Calculated properties

Task: estimate the r2SCAN result for LaAl in Cmcm.
Answer: calculated band gap 0.00 eV
Experimentally, LaAl (Cmcm) has a band gap of 0 eV (a metal, no gap).

Q: What does r2SCAN give for Ni2GaAl2Si in I-42d, tetragonal?
A: The calculated band gap is 0.00 eV.

Task: estimate the HSE06 result for LiCaN in Pnma, orthorhombic.
Answer: calculated band gap 2.42 eV

Task: estimate the HSE06 result for CuGeSe2Br in Pmn21, orthorhombic.
Answer: calculated band gap 0.42 eV

Q: What does HSE06 give for TlPdPS4 in I4/mcm, tetragonal?
A: The calculated band gap is 1.94 eV.

Q: What does HSE06 give for LiPbP in P63mc, hexagonal?
A: The calculated band gap is 0.23 eV.

Task: estimate the HSE06 result for NbVO2Br4 in C2, monoclinic.
Answer: calculated band gap 1.64 eV

Task: estimate the r2SCAN result for HfAuAl in P63mc, hexagonal.
Answer: calculated band gap 0.00 eV

Q: What does HSE06 give for ScTeBr in Pmmn, orthorhombic?
A: The calculated band gap is 1.25 eV.

Q: What does PBEsol give for BaIn2Ga2 in I4/mmm?
A: The calculated band gap is 0.00 eV.

Task: estimate the r2SCAN result for RbNaSiO3 in Aea2, orthorhombic.
Answer: calculated band gap 4.14 eV

Q: What does HSE06 give for LiBF4 in I-4?
A: The calculated band gap is 10.52 eV.

Task: estimate the DD-r²SCANH with spin-orbit coupling result for perovskite LaWN3.
Answer: calculated band gap 1.84 eV
Measurements on it find a band gap of 1.2 eV (powder).

Q: What does HSE06 give for K2Zn2BiP in Pmm2, orthorhombic?
A: The calculated band gap is 0.23 eV.

Q: What does rev-vdW-DF2 give for NF3 in P63mc?
A: The calculated band gap is 6.32 eV.

Task: estimate the r2SCAN result for TiSnOF4 in P4, tetragonal.
Answer: calculated band gap 3.51 eV